We ran r2SCAN+D3(BJ) on SnMoS3Te [P3m1] and found that its volume per atom is 23.2 Å³/atom.

We ran PBEsol+DMFT on L12 Fe3Ga [Pm-3m] (+2% biaxial strain in the (001) plane) and found that its maximum dynamically screened moment of a d shell in the paramagnetic state is 1.999 Bohr magnetons and its largest instantaneous d-shell magnetic moment is 2.433 Bohr magnetons.

We ran PET-OMAD-S (machine-learned potential) on MgCdZn2Te3Se [Cm] and found that its polycrystalline shear wave velocity is 1.833 km s⁻¹ and its θ$_D$^el is 198.8 K.

When copper germanium selenide [Cmc2$_1$] is calculated with DFT (LDA), the volume per atom is 20.7 Å³/atom. In experiments on Cu2GeSe3 (Cc), the volume is 21.48 Å³/atom (293 K, diffraction).

We ran DFT-r2SCAN on As2 Ba1 Hf1 O8 [C2/m] (remark: without LO-TO splitting) and found that its highest optical phonon frequency at Γ is 960 cm-1.

When ditungsten trinitride [P6$_3$/mmc] is calculated with optPBE-vdW (remark: without LO-TO splitting), the highest optical phonon frequency at Γ is 680 cm-1.

When C5Ge2Si3 [R3m] is calculated with DFT (LDA), the ΔH$_f$ is 0.51 eV/atom.

We ran HISS on Nb2TiMo [Cmm2] (on the lattice of Nb2WMo) and found that its calculated band gap is 0.00 eV.

When Fe2 Ge1 Mn4 Si1 [P$\bar{4}$m2] (external pressure of 16 GPa) is calculated with DFT-PBEsol, the minimum optical phonon frequency ω$_{min}$ at the Γ point (imaginary modes negative) is 168.3 cm-1.

We ran r2SCAN+D3(BJ) on Ga2 In3 P2 Sb3 [C2] (ε$_{biax}$ = +0.8% in the (010) plane) and found that its volume per atom is 28.4 Å³/atom.

We ran DFT-r2SCAN on BiSbSe3 [P21/m] and found that its calculated direct gap E$_g$,dir is 0.747 eV.

We ran WC on Ba2 Pb1 S3 [P$\bar{3}$m1] (remark: doubtful) and found that its orientationally averaged effective hole mass (harmonic average) is 0.472 m₀.

When Au1 Ga2 Zr1 [P4/mmm] is calculated with PET-OMAD-S (machine-learned potential), the elastic stiffness c44 is 56.72 GPa, the VRH Poisson's ratio is 0.329, the longitudinal sound speed in the polycrystalline material is 4.124 km s⁻¹, the polycrystalline shear wave velocity is 2.081 km s⁻¹ and the θ$_D$^el is 269.7 K.

We ran DFT-PBEsol on Ba1 Ca1 Ga2 Zn2 [P$\bar{3}$m1] and found that its bulk modulus B$_0$ is 47 GPa.

When D022 TaPd$_3$ [I4/mmm] (+3% (001) biaxial strain, out-of-plane dimension fixed) is calculated with EAM (force field), the energy difference ΔE with respect to the unstrained lattice is 32.48 meV per atom and the avg. in-plane stress (+ = tension) is 9.512 GPa.

We ran r2SCAN+SOC on Au1 In1 La1 Sr1 [F$\bar{4}$3m] and found that its volume per atom is 29.4 Å³/atom.